formula & space group & system & experiment & functional & result \\
\hline
Y$_{4}$Bi$_{3}$As (yttrium bismuth arsenide) & Pm-3m & - & - & PET-OMAD-S (machine-learned potential) & G$_{Hill}$ 36.18 GPa; E$_{VRH}$ 91.14 GPa; largest normal-mode wavenumber at the simulation cell's Brillouin-zone center 167.8 cm-1; ΔH$_{mix}$ relative to YAs (Fm-3m) and YBi (Fm-3m) 63.45 meV atom⁻¹; Poisson's ratio (Voigt–Reuss–Hill average) 0.260; polycrystalline P-wave velocity 3.820 km s⁻¹ \\
brucite MgH$_{2}$O$_{2}$ & P-3m1 & +2.4% shear strain between [11-20] and [1-100] & unstrained MgH2O2 (P-3m1): shear modulus = 35.8 GPa (Brillouin elastic constants) & PBE+D3(BJ) & G$_{Hill}$ 42.40 GPa; E$_{VRH}$ 101.7 GPa; strain energy E$_{s}$ 0.839 meV atom⁻¹; σ$_{shear}$ 1.411 GPa; Poisson's ratio (Voigt–Reuss–Hill average) 0.199 \\
SiC & P-6m2 & - & SiC (phase not stated): shear modulus = 174 GPa (ceramic, reaction bonded, density 3210 kg/m3), Young's modulus = 440 GPa (298 K) & PBEsol & G$_{Hill}$ 157.9 GPa; E$_{VRH}$ 374.9 GPa; C$_{11}$ 475.4 GPa; C$_{12}$ 90.66 GPa; C$_{13}$ 33.98 GPa \\
NaZnF3 & Pm-3m & - & - & PBE & G$_{Hill}$ 29.50 GPa; E$_{VRH}$ 78.10 GPa; C$_{11}$ 129.5 GPa; C$_{12}$ 46.12 GPa; C$_{44}$ 23.33 GPa \\